rev-vdW-DF2 gives LuInS3 (Cmc21) an atomic volume of 25 Å3/atom.
MACE-MPA-0 (machine-learned potential) predicts that WAgCoCu (F-43m) (remark: doubtful: the cell is unstable against strain in DFT) has a second-order elastic constant C11 of 179.1 GPa, a second-order elastic constant C12 of 215.0 GPa and a second-order elastic constant C44 of 52.71 GPa.
r2SCAN gives Rh7Sn3 (C2/m) a shortest Sn–neighbor distance in the first coordination shell of 2.633 Å and a longest center-to-vertex distance in the Sn coordination polyhedron of 3.199 Å.
optPBE-vdW gives TaFeGa5 (P4/mmm) (remark: doubtful: the k-mesh, or the interpolation on it, may be too coarse) a DOS within ~0.2 eV of E_F of 0.512 states/eV per atom.
AM05 predicts that TiFe2In (P4/mmm) (spins up-up-down-down) has a net spin moment of 0.0 μB/atom.
vdW-DF2 predicts that PdNiSn (P4/nmm) (remark: without LO-TO splitting) has a highest phonon wavenumber at q = 0 (without LO–TO splitting) of 192 1/cm.
LAK gives SrPbO3 (strontium plumbate) (R-3c) a ΔE_f of -2.0 eV/atom. In experiments on SrPbO3 (Pnma), the formation enthalpy is -949.4 kJ/mol, or -1.968 eV/atom (powder, 298.15 K, isoperibol solution calorimetry in 6M HCl).
QSGW predicts that AlNbO4 (aluminium niobate) (Cmcm) has a theoretical E_gap of 6.9 eV.
r2SCAN+D3(BJ) gives Ga4Al4TeSe7 (P3m1) (-0.75% biaxial strain in the (0001) plane) an atomic volume of 25 Å3/atom.
PBEsol predicts that AgTiTe2 (Cm) has a ΔE_f of -0.4 eV/atom.
r2SCAN predicts that W2CrMn3 (R-3m) (remark: doubtful; without LO-TO splitting) has a highest phonon wavenumber at q = 0 (without LO–TO splitting) of 431 1/cm.
AM05 predicts that Rh4Ni3PtGe4 (P-43m) (at 12 GPa) has a DOS within ~0.4 eV of E_F of 0.435 states/eV per atom.